DFT results

With r²SCAN, we obtain for HfK2F4BrCl (Cm) (at 3 GPa) a longest distance from K to its first shell of neighbours of 2.741 Å and a change in volume of -11.94 %.

With r²SCAN, we obtain for GaTaO4 (F-43m) an electron effective mass of 0.74 electron masses.

Calculations on Zn3CdS4 (Amm2) (+0.8% biaxial strain in the (001) plane) with Stillinger-Weber (force field) yield a volume of 21.2 Å³ per atom.

With HSE, we obtain for ScFrS2 (P63/mmc) an elastic Debye temperature of 265.2 K.

With rVV10, we obtain for YLu2F3Br6 (C2/m) a volume of 27.7 Å³ per atom.

Calculations on SnHgLi2SSe3 (Cm) with PET-OMAD-S (machine-learned potential) yield a lowest optical phonon at the zone centre (negative if imaginary) of 39.16 cm⁻¹.

With r²SCAN, we obtain for Pb6SeSTe4 (C2/m) (remark: doubtful) an electron effective mass of 0.15 electron masses.

With MACE-MPA-0 (machine-learned potential), we obtain for ZnNi2Ga (Fm-3m) (remark: without LO-TO splitting) a highest zone-center phonon of 204 cm⁻¹.

With TPSS, we obtain for AuPdLaCa (Amm2) a density of states within about 0.2 eV of the Fermi level of 0.649 states/eV per atom and a mean Fermi velocity of 4.356 10⁵ m/s.

Calculations on Ga2GeO5 (Cmcm) with optB88-vdW yield a calculated band gap of 2.81 eV.

Calculations on LuZnAsO (R-3m) with HSE yield a formation energy of -1.89 eV per atom.

Calculations on WYN3 (Pm) (+2.4% biaxial strain in the (001) plane) with HSE yield a calculated smallest direct gap of 1.766 eV.

With r²SCAN, we obtain for TaSrN2 (R-3m) (on the lattice of CaTaN2) a mean distance to the nearest neighbour of 2.219 Å and a mean distance from the Sr site to its 6 nearest neighbours of 2.474 Å.

Calculations on A15 V3Ge (Pm-3n) (-1.5% uniaxial strain along [001]) with r²SCAN yield a volume of 13.2 Å³ per atom. Experimentally, unstrained V3Ge (Pm-3n) has a volume of 13.55 Å³/atom (diffraction).

With AM05, we obtain for ZnLiNaSe2 (P3m1) a calculated smallest direct gap of 1.143 eV.

With PET-OMat-S (machine-learned potential), we obtain for In3PAs2 (Cmc21) a bulk modulus of 51 GPa.

With HSE, we obtain for RuLaBa2O6 (R-3) (remark: not the ground state) a magnetic moment of 0.30 μB per atom.

Calculations on Mo2NbSiC4 (P3m1) with GGA-PBEsol (remark: without LO-TO splitting) yield a highest zone-center phonon of 729 cm⁻¹.

With vdW-DF3-opt2, we obtain for ScGeO (P4/nmm) a volume of 14.3 Å³ per atom.

With PET-OMat-S (machine-learned potential), we obtain for Al6RhIrTi (P4mm) a lowest optical phonon at the zone centre (negative if imaginary) of 84.83 cm⁻¹.

With LDA, we obtain for IrMo (P4/mmm) a calculated band gap of 0.00 eV. When IrMo (Pmma) is measured, the band gap is 0 eV (a metal, no gap).

Calculations on Ca2ZnNAs (P21/m) with GGA-PBEsol (remark: without LO-TO splitting) yield a highest zone-center phonon of 625 cm⁻¹.

With HSE, we obtain for Ga3AgSc2 (Pmm2) (at 12 GPa) a calculated band gap of 0.00 eV.

Calculations on Zn2SSe (P3m1) with GLLB-SC yield a calculated smallest direct gap of 2.681 eV.